Computed values

As measured, PdRb2C2 (P-3m1) has a highest zone-centre phonon of 1842 cm⁻¹ (powder, Raman). When PdRb2C2 in P-3m1 is calculated with r2SCAN, the maximum phonon frequency ω_max at the Gamma point (no NAC) is 1862 cm^-1, the relative contribution of the strongest band to the total infrared intensity is 39 %, the maximum IR mode intensity is 137 km/mol per formula unit and the total IR intensity per unit volume is 2.63 km/mol per Å³.